| Crystal | Space group | Case | Theory | Remark | Result | experimental value |
|---|---|---|---|---|---|---|
| Nb5Pd4Au | P4/mmm | - | BEEF-vdW | doubtful: it includes the strain energy of another functional's geometry | formation energy -0.20 eV/atom | - |
| ordered AgGaS0.5Se1.5 | C2 | - | HSE06 | - | calculated smallest direct gap 1.588 eV | - |
| Ra2ZrSnO6 | Fm-3m | radium-site rubidium (Rb(Ra)), 1 in 8 | TASK | - | calculated widest gap near the Fermi level 5.016 eV; calculated gap between filled and empty levels 0.000 eV | - |
| Al2Se2S3 | C2/m | - | HSE06+D3(BJ) | - | volume 21.2 Å³/atom | - |
| CaLa2Si2 | P4/mbm | neutral boron interstitial (B(i)), 30-atom cell, from the pure elements | PBEsol | - | formation energy 1.04 eV | - |
| ZnTa2O6 | C2/m | - | PBEsol | - | formation energy -2.48 eV/atom | - |
| TbH2O2Cl | P21/m | (010) surface plane, 5.4 Å film | HSE03 | not the ground state | ionization energy 7.35 eV | - |
| Cs3RbRhO4 | Cm | - | HSE06 | - | formation energy -1.13 eV/atom | - |
| LaW2Si2C | P4/mmm | silicon-site aluminum (Al(Si)), 1 in 8 | MS0 | doubtful: it includes the strain energy of another functional's geometry | substitution energy 0.21 eV | - |
| L12 AuCu3 | - | copper-site vanadium, 1 in 24 | r²SCAN | - | substitution energy 0.49 eV | - |
| Ra2AuO3 | - | (001) film, about 13 Å thick (on the ordered crystal's own axes), with Sr for the outermost Ra | TM | - | density of states within about 0.2 eV of the Fermi level 0.073 states/eV per atom | - |
| MoRh2 | Cmcm | neutral rhodium vacancy (V(Rh)) (next to 4 Mo and 8 Rh), 36-atom cell, Rh-rich | r²SCAN | - | formation energy 2.43 eV | - |
| Ca3Ni4Si4 | I-43m | neutral silicon antisite on the nickel site (Si(Ni)), 33-atom cell, from the pure elements | r²SCAN | - | formation energy 1.12 eV | - |
| BaSrCaFeO6 | F-43m | calcium-site magnesium (Mg(Ca)), 1 in 4 | PBEsol | - | density of states within about 0.4 eV of the Fermi level 0.496 states/eV per atom; spin polarisation near the Fermi level -38.27 %; net spin moment of the cell 16 μB; largest spin moment on one atom 2.187 μB | - |
| Y2CoAl | P4/mmm | (110) surface plane, 4.8 Å film | r²SCAN | - | mean distance to the nearest neighbour 2.667 Å; distance between the film's outermost nuclei 2.878 Å; shortest distance between two atoms 2.544 Å | - |
| stannite-type Cu2HgSnS4 | - | - | HSE06 | - | calculated widest gap near the Fermi level 0.849 eV; calculated gap between filled and empty levels 0.849 eV | band gap = 0.9 eV (powder, diffuse reflectance) |
| ordered Sn0.375Ge0.625Se0.625Te0.375 | Pm | neutral germanium vacancy (V(Ge)) (site 1 of 5), 32-atom cell, from the pure elements | r2SCAN+rVV10 | doubtful: the cells may differ in a second way, such as a distortion that only some of them made, so their differences needn't come from the stated change | formation energy 1.77 eV | - |
| Ru3Pt5 | P4/mmm | (110) surface, 7.7 Å film | r²SCAN | doubtful | density of states within about 0.2 eV of the Fermi level 1.320 states/eV per atom | - |
| D019 MoCo3 | - | molybdenum-site vanadium, 1 in 6 | PBEsol | - | density of states within about 0.4 eV of the Fermi level 0.911 states/eV per atom; spin polarisation near the Fermi level -2.67 %; net spin moment of the cell 4.349 μB; largest spin moment on one atom 0.321 μB | - |
| Li2AgI3 | Cmc21 | - | optB88-vdW | - | longitudinal speed of sound in a polycrystal 2.387 km/s; transverse speed of sound in a polycrystal 0.939 km/s; elastic Debye temperature 97.57 K | - |
| Sc3ZnN | Cmcm | (110) surface plane, 12.5 Å film | r²SCAN | - | mean distance to the nearest neighbour 2.296 Å; distance between the film's outermost nuclei 11.48 Å; shortest distance between two atoms 2.050 Å | - |
| HfNb2CN2 | I4mm | (110) surface plane, 11.1 Å film | HISS | - | density of states within about 0.2 eV of the Fermi level 0.188 states/eV per atom | - |
| Hf2TiNbN4 | R3m | - | HSE06 | - | density of states within about 0.2 eV of the Fermi level 0.304 states/eV per atom | - |
| davemaoite (CaSiO3) | Pm-3m | calcium-site strontium (Sr(Ca)), 7.14% Sr | HSE06 | - | calculated widest gap near the Fermi level 5.818 eV; calculated gap between filled and empty levels 5.818 eV | - |